DFT results

Formula	Space group	Case	Functional	Remark	Result	measured
Ge$_{5}$Si$_{3}$	P3m1	-	PBE0	-	calculated band gap 1.52 eV	-
MnI$_{2}$ (manganese diiodide)	C2/m	uniaxially strained by +2.4% along [010]	rev-vdW-DF2	-	largest spin moment on one atom 4.303 μB; energy relative to the unstrained cell 2.365 meV/atom; uniaxial stress, positive in tension 0.958 GPa	unstrained MnI2 (CdI2 type, P-3m1): ordered moment 4.6 μB (for Mn, helimagnetic phase)
PtSnS	P2$_{1}$3	applied [110]–[001] shear of +1.12%	PBEsol	doubtful	hole mass (harmonic mean over directions) 0.345 m_e	-
In7As6Sb	R3m	-	PET-OMAD-S (machine-learned potential)	-	formation energy -0.17 eV/atom	-
KCr3TaO9	Pmn21	-	r²SCAN	-	net magnetic moment 0.43 μB/atom	-
TaC	P63/mmc	started as NiAs type	PET-OMat-S (machine-learned potential)	-	volume 11.8 Å³/atom	TaC (Fm-3m): volume 11.04 Å³/atom (diffraction)
WSnS$_{3}$Se	P3m1	-	PBE+D3(BJ)	-	density 6.565 g/cm³; mean distance to the nearest neighbour 2.524 Å; lattice constant a 3.398 Å; lattice constant c 12.08 Å; mean distance from the Sn site to its 6 nearest neighbours 2.557 Å	-
In$_{2}$GaAlS$_{6}$	P$\bar{6}$m2	-	MACE-MPA-0 (machine-learned potential)	without LO-TO splitting	highest zone-center phonon frequency 404 cm-1	-